KLaO2 (R-3m): theory against experiment

### Lattice constant c
| source | value | notes |
|---|---|---|
| PBE | 18.89 Å | calculated |
| PBEsol | 18.53 Å | calculated |
| LDA | 18.14 Å | calculated |
| measured | 18.71 Å | α-NaFeO2 type, X-ray powder diffraction |

### Volume
| source | value | notes |
|---|---|---|
| r2SCAN+D3(BJ) | 18.3 Å³/atom | calculated |
| rSCAN | 18.46 Å³/atom | calculated |
| SevenNet-0+D3(BJ) (machine-learned potential) | 18.37 Å³/atom | calculated |
| r2SCAN | 18.6 Å³/atom | calculated |
| PBE+D3 | 18.59 Å³/atom | calculated |
| HSE06 | 18.59 Å³/atom | calculated |
| PBE | 19 Å³/atom | calculated |
| PBEsol | 18.21 Å³/atom | calculated |
| LAK | 18.92 Å³/atom | calculated |
| LDA | 17.55 Å³/atom | calculated |
| r2SCAN+rVV10 | 18.31 Å³/atom | calculated |
| HSEsol | 18.06 Å³/atom | calculated |
| PET-OMat-S+D3(BJ) (machine-learned potential) | 18.39 Å³/atom | calculated |
| WC | 18.15 Å³/atom | calculated |
| measured | 18.49 Å³/atom | diffraction |

### Density
| source | value | notes |
|---|---|---|
| HSE06 | 4.69 g/cm³ | calculated |
| HSEsol | 4.83 g/cm³ | calculated |
| LDA | 4.965 g/cm³ | calculated |
| r2SCAN | 4.69 g/cm³ | calculated |
| r2SCAN+U | 4.69 g/cm³ | calculated |
| PBEsol | 4.788 g/cm³ | calculated |
| PBE | 4.59 g/cm³ | calculated |
| r2SCANh | 4.7 g/cm³ | calculated |
| r2SCAN+rVV10 | 4.76 g/cm³ | calculated |
| measured | 4.72 g/cm³ | α-NaFeO2 type, X-ray density |